Calculated properties

PW91 gives bcc W (+0.75% (110) biaxial strain) a mean atomic volume of 16.4 A^3/atom. Measurements on unstrained W (Im-3m) find a volume of 15.85 Å³/atom (298 K, diffraction).